DFT (LDA) predicts that the (10-11) surface of NiAl in P6/mmm (7.6 Å film) has a workfunction of 4.52 eV. Measurements on NiAl (CsCl structure (B2), Pm-3m) find a work function of 4.81 eV ((110) face, photoemission low-energy cutoff).
DFT (LDA) predicts that a (001)-oriented surface of Ni2GeSi in P2_1/m, no. 11 (d_slab = 17.3 Å) has a workfunction of 4.70 eV.
DFT (r2SCAN) gives a two-dimensional crystal of tantalum molybdenum selenide TaMoSe4 in Cm, no. 8 (1 layer thick) a workfunction of 5.58 eV.
DFT (PBE) predicts that a (11-20)-oriented surface of tantalum niobium carbide TaNbC2 in P-6m2, no. 187 (d_slab = 5.5 Å) (remark: doubtful: the k-mesh, or the interpolation on it, may be too coarse) has a workfunction of 4.04 eV.
PBE+D3(BJ) predicts that a two-dimensional crystal of GeSe2 in P-3m1, no. 164 (4-layer-thick film) has a workfunction of 5.54 eV.
DFT (PBE) predicts that a (11-20)-oriented surface of Ge3Si3C2 in P3m1, no. 156 (d_slab = 8.4 Å) has a workfunction of 4.35 eV.
DFT (PBE) predicts that a (110)-oriented surface of Ni in Fm-3m, no. 225 (d_slab = 4.9 Å) has a workfunction of 4.15 eV. Experiment gives it a work function of 5.04 eV (fcc, single crystal, (110) face, photoemission).
DFT (PBE) predicts that a (100)-oriented surface of W-Mo compound WMo in Cmmm, no. 65 (d_slab = 11.1 Å) has a workfunction of 4.01 eV.